formula; space group; case; functional; remark; result; experiment
K3BaSe2Cl; P4/mmm; neutral K interstitial, 28-atom cell; PBEsol; -; largest shift of a host atom 0.562 Å; -
GeSi5N8; I-4; neutral Si vacancy (site 1 of 2), 28-atom cell, from the pure elements; PET-OMat-S (machine-learned potential); -; formation energy 10.10 eV; -
TaWS4; P-3m1; arsenic substituting for sulfur (site 4 of 4), 12.5% As doping; r2SCAN; -; density of states within about 0.4 eV of the Fermi level 0.334 states/eV per atom; -
(1 1 0) chalcopyrite magnesium silicon arsenide surface; -; 4.2 Å slab; HSEsol; -; calculated band gap 1.71 eV; bulk MgSiAs2 (I-42d): band gap = 1.83 eV
GeC7; P-43m; neutral C-on-Ge antisite, 64-atom cell; r2SCAN; -; "mean outward shift of the defect site's first shell of neighbours -0.229 Å; largest shift of a host atom 0.229 Å"; -
Ti2Mo2CN; I-4m2; -; LDA; -; density of states within about 0.2 eV of the Fermi level 0.796 states/eV per atom; -
AuAg; R-3m; (10-10) surface, 6.8 Å film; revPBE; -; work function 4.67 eV; -
CaCd2P2; P-3m1; (11-20) surface, 8.5 Å film; PBE+D3; -; electron affinity 3.32 eV; -
AlGaO3; Cm; -; r2SCAN+D3(BJ); doubtful: it includes the strain energy of another functional's geometry; formation energy -2.75 eV/atom; -
β-AuSe; C2/m; (010) surface, 5.6 Å film; r2SCAN; -; density of states within about 0.2 eV of the Fermi level 0.442 states/eV per atom; -
(0 0 1) α-cristobalite silica surface; -; 5.3 Å slab; PBE+D3(BJ); -; calculated band gap 3.53 eV; bulk SiO2 (phase not stated): band gap = 9.0 eV (indirect)
Ti4CN3; Cmmm; neutral Ti vacancy (next to 1 C and 5 N), 32-atom cell; r2SCAN; -; density of states within about 0.4 eV of the Fermi level 0.303 states/eV per atom; -
Zn4S3Te; P3m1; -; Stillinger-Weber (force field); -; volume 22.2 Å³/atom; -
(11-20) Pb2TeS surface; R-3m; 8.9 Å slab; HSE06@PBE; -; calculated band gap 1.77 eV; -
(1 1 0) Fe2CoCu surface; Pmmm; 8.3 Å slab; PBE; -; magnetic moment 1.74 μB/atom; -
MoWTe4; C2/m; freestanding sheet, 1-layer slab; rVV10; -; electron affinity 3.90 eV; -